Calculated properties

Q: What does OFR2 give for rhombohedral Ru2CO (R3m) (remark: doubtful: the gap is so narrow that the bands may be crossed or inverted)?
A: The theoretical Eg (direct) is 0.348 eV.

When unstrained LaGaO3 (Pnma) is measured, the band gap is 4.4 eV.
Task: estimate the HSE06 result for orthorhombic perovskite LaGaO3 (-1.5% (001) biaxial strain).
Answer: theoretical Eg (direct) 5.428 eV

Task: estimate the PBEsol0 result for orthorhombic SnSi3O8 (Cmmm) (keeping the GeSi3O8 lattice).
Answer: theoretical Eg (direct) 7.409 eV

In the lab, BiNbO4 (P-1) shows an optical gap of 3.36 eV (at an unstated temperature, by diffuse reflectance, on a polycrystal).
Q: What does HSE06 give for BiNbO4 (I41/a)?
A: The theoretical Eg (direct) is 4.358 eV.

In the lab, ZnSiAs2 (I-42d) shows a smallest direct gap of 2.13 eV (chalcopyrite, 300 K, A transition, pseudodirect material).
Q: What does HSE06 give for chalcopyrite ZnSiAs2 (I-42d)?
A: The theoretical Eg (direct) is 1.823 eV.

When Al0.75Ga0.25N (alloy, wurtzite, P63mc) is measured, the band gap is 5.25 eV (film, 300 K, deep-UV photoluminescence).
Task: estimate the LAK result for GaAl3N4 (P-43m).
Answer: theoretical Eg (direct) 4.416 eV

In experiments on AgGa0.5In0.5Se2 (alloy, I-42d), the band gap is 1.4 eV (optical transmission edge).
Task: estimate the PBE0 result for tetragonal Ag2InGaSe4 (I-4).
Answer: theoretical Eg (direct) 1.811 eV

Task: estimate the r2SCAN0 result for orthorhombic Sc5Ga3N8 (Pmmm) (keeping the Sc5In3N8 lattice).
Answer: theoretical Eg (direct) 2.864 eV

Q: What does vdW-DF-C09 give for tetragonal KSr2SbO (P4/mmm)?
A: The theoretical Eg (direct) is 0.459 eV.

Q: What does HSE06 give for tetragonal Li2Na2STe (P4mm)?
A: The theoretical Eg (direct) is 2.321 eV.

Task: estimate the HSE06 result for monoclinic Ge4Se3S (Cm).
Answer: theoretical Eg (direct) 1.797 eV

Q: What does PBE0 give for trigonal InAl2NP2 (P3m1) (P = 16 GPa)?
A: The theoretical Eg (direct) is 1.938 eV.